First-principles data

When CoMnTa6C8 (C2/m, no. 12) (ε_biax = +1% in the (100) plane) is calculated with DFT-PBEsol, the mean atomic volume is 10.2 Å³/atom. We ran rigid-ion Morse (force field) on SiZrO4 (Cmmm, no. 65) (P = 3 GPa) and found that its enthalpy relative to the P-4m2 phase is -495.7 meV per atom. In the lab, Sn (Fd-3m) shows a volume of 34.19 Å³/atom (diffraction). We ran GFN1-xTB (tight binding) on α-Sn (Fd-3m) and found that its mean atomic volume is 34.4 Å³/atom. When Sn2CdY (Amm2, no. 38) is calculated with DFT-PBEsol, the calculated band gap E_g is 0.00 eV.